DFT results

Crystal, Symmetry, System, Method, V/N [Å³ per atom], experiment
LuAsO4, I41/amd, at 6 GPa, r2SCAN, 12, LuAsO4 (I41/amd) at ambient pressure: volume = 12.53 Å³/atom (diffraction)
PbHg2ZnTe3S, Pmm2, -, PBEsol, 33, -
MoNi, P4/nmm, -, PET-OMat-S (machine-learned potential), 13, -
NbRuRhCu, Pmmm, -, MACE-MPA-0 (machine-learned potential), 14, -
TaNbPd, P4/nmm, -, r²SCAN+SOC, 17, -
TaPd2, Immm, +3.6% biaxial strain in the (001) plane, r2SCAN, 16, unstrained TaPd2 (Immm): volume = 15.36 Å³/atom (diffraction)
HgSnBiP, I2_12_12_1, -, HISS, 30, -
Al4P2AsSb, Amm2, +1.5% equibiaxial strain in (001), PBEsol, 23, -